## Pb2SSe (R-3m), neutral Pb vacancy, 28-atom cell
optB86b-vdW results
theoretical widest gap near the Fermi level: 0.593 eV
theoretical gap between filled and empty levels: 0.000 eV
experimental value: undoped PbS0.5Se0.5 (alloy, Fm-3m): band gap = 0.33 eV (300 K)

## Hf2ZrNi3Al3 (Amm2)
PET-OMat-S (machine-learned potential) results
volume: 16 Å³/atom

## C4PbSi3 (P3m1, #156), Pb-site Ga (Ga_Pb), on 1 of 4 sublattice sites
r2SCAN+rVV10 results
theoretical widest gap near the Fermi level: 0.608 eV
theoretical gap between filled and empty levels: 0.000 eV

## α-quartz GeO2 (P3121), (0001) surface, 5.8 Å film
DFT-PBE results
mean distance to the nearest neighbour: 1.712 Å
distance between the film's outermost nuclei: 5.104 Å
shortest distance between two atoms: 1.640 Å

## CNTiW (P3m1, #156)
DFT-r2SCAN results
density of states within about 0.4 eV of the Fermi level: 0.167 states/eV per atom
spin polarisation near the Fermi level: -10.76 %
largest spin moment on one atom: 0.737 μB

## BaN2 (C2/c), (010) surface, 8.7 Å film
optB88-vdW results
density of states within about 0.2 eV of the Fermi level: 0.584 states/eV per atom

## NaBiS2 (sodium bismuth disulfide) (Fdd2, #43), (100) surface plane, d_slab = 8.1 Å
revTPSS results
ionization potential: 4.9 eV

## CaH2O2 (P-3m1), sheet, 2 layers
HSE06@PBE results
electron affinity: 0.9 eV